Calculated properties

Formula  Space group  Theory  Volume [Å³ per atom]  expt.
Bi2GeSe2Te2  I-4m2  DFT (PBE)  31.8  -
TiGeSiO6  P2  rigid-ion Morse (force field)  16.6  -
rhombohedral rubidium germanium iodide  R3m  DFT (r2SCAN)  43.3  RbGeI3 (Pm-3m): volume 43.07 Å³/atom (diffraction)
rubidium scandium fluoride RbScF4  P4/mbm  DFT-LDA  15.6  -